Computed values

* thortveitite-type Zn2P2O7: r²SCAN volume per atom 10.8 Å3/atom; vs expt.: Zn2P2O7 (C2/c): volume = 10.96 Å³/atom (diffraction)
* CdZnSSe (#156): GGA-PBEsol volume per atom 23.5 Å3/atom
* InSnSb2 (Cmmm): r²SCAN volume per atom 28.7 Å3/atom
* Mg2Hf2Ti (#139): r²SCAN volume per atom 21.2 Å3/atom
* Sn5Ge3 (P1): HISS+SOC volume per atom 26.6 Å3/atom
* K2SnBr4 (#12): HSE volume per atom 36.4 Å3/atom
* SnS2 (#166), +1.6% biaxial strain in the (0001) plane: rev-vdW-DF2 volume per atom 23.6 Å3/atom
* AlNiCu2 (#25): BLYP volume per atom 12.7 Å3/atom
* corundum-type In2O3 (R-3c): r2SCAN+D3(BJ)+SOC volume per atom 12.6 Å3/atom; vs expt.: volume = 12.61 Å³/atom (diffraction)
* InAl3N3As (Pm), at 16 GPa: r²SCAN volume per atom 12.8 Å3/atom
* MgZnSSe (#160), +1.5% biaxial strain in the (10-10) plane: r²SCAN volume per atom 23.1 Å3/atom
* NaIrSe2 (#164): DFT-LDA volume per atom 19.8 Å3/atom
* Hg3ZnSTe3 (#160): GGA-PBEsol volume per atom 30.3 Å3/atom
* MgYCu2 (#225): GGA-PBEsol volume per atom 17.6 Å3/atom
* Cs2SICl3Br2 (Fmm2): r²SCAN volume per atom 34.4 Å3/atom
* α-V2O5: r2SCAN+D3(BJ) volume per atom 12.4 Å3/atom; vs expt.: volume = 12.65 Å³/atom (diffraction)
* ZnSi (#166): r2SCAN+D3(BJ)-ATM volume per atom 14.3 Å3/atom
* RuAu3 (#65): TPSS volume per atom 16.5 Å3/atom
* TiNbNi (#69): GGA-PBEsol volume per atom 14.7 Å3/atom
* MgAu5 (#189): r²SCAN volume per atom 17.4 Å3/atom
* BaLaAgS3 (#63), -1.5% uniaxial strain along [001]: MACE-MPA-0 (machine-learned potential) volume per atom 26.5 Å3/atom
* AsP3O4F4 (#1): HSE06+D3(BJ) (remark: doubtful: it relaxed to a cell whose proportions differ from the given one's by over 8%) volume per atom 16.1 Å3/atom
* SrCaCu2 (#225): HSE volume per atom 25.9 Å3/atom
* BaZn2GeSi (#107): vdW-DF3-opt2 volume per atom 20.8 Å3/atom